Computed values

Q: What does HSE06 hybrid DFT give for rhombohedral cesium gadolinium selenide CsGdSe₂ [R3̄m]?
A: The computed electronic band gap is 2.3 eV.

Task: estimate the rev-vdW-DF2 result for triclinic ScGaInAlN₄ [P1] (superlattice period 2 + 2) (remark: doubtful: the cells may differ in a second way, such as a distortion that only some of them made, so their differences needn't come from the stated change).
Answer: computed electronic band gap 2.0 eV

When NbTe2 (C2/m) is measured, the band gap is 0 eV (a metal, no gap).
Q: What does HSE06+D3(BJ) give for hexagonal niobium telluride NbTe₂ [P6̄m2]?
A: The computed electronic band gap is 0.0 eV.

Q: What does HSE06 hybrid DFT give for Zr2GaC [R3m]?
A: The computed electronic band gap is 0.0 eV.

Q: What does r2SCAN meta-GGA give for TiBr2I2 [Cmmm]?
A: The computed electronic band gap is 0.5 eV.

Q: What does TM give for orthorhombic Hf-Ir-Rh compound Hf₄Ir₃Rh₃ [Cmmm] (superlattice period 1 + 1)?
A: The computed electronic band gap is 0.0 eV.

Task: estimate the WC result for MgYCuP2 [P3m1].
Answer: computed electronic band gap 0.2 eV

Q: What does DFT (PBEsol) give for rhombohedral ordered ZnSe₀.₂₅Te₀.₇₅ [R3m]?
A: The computed electronic band gap is 0.6 eV.

Task: estimate the HSE06 hybrid DFT result for orthorhombic Nb-Al-Pt compound Nb₂Al₃Pt₃ [Pmmm] (superlattice period 1 + 1).
Answer: computed electronic band gap 0.0 eV

Task: estimate the HSE06 hybrid DFT result for monoclinic Fe₃CuSb₄Te₄ [Pm] (remark: not the ground state).
Answer: computed electronic band gap 0.0 eV

Q: What does GW (G0W0 from r2SCAN) give for Ir2Sn2SeS [Pc] (2 + 2 superlattice)?
A: The computed electronic band gap is 1.1 eV.

Task: estimate the r2SCAN meta-GGA result for orthorhombic Fe₂SiSe [Cmcm].
Answer: computed electronic band gap 0.0 eV

Q: What does LDA+SOC give for orthorhombic platinum boride Pt₂B [Pnnm]?
A: The computed electronic band gap is 0.0 eV.

Task: estimate the DFT (PBEsol) result for orthorhombic ordered Mo₀.₅W₀.₅Ge₂ [Cmme] (superlattice period 2 + 2).
Answer: computed electronic band gap 0.0 eV

Task: estimate the DSH result for monoclinic LaBrClI [Pm] (superlattice period 1 + 1).
Answer: computed electronic band gap 4.8 eV

Q: What does r2SCAN meta-GGA give for rhombohedral SrAsH [R3m]?
A: The computed electronic band gap is 1.0 eV.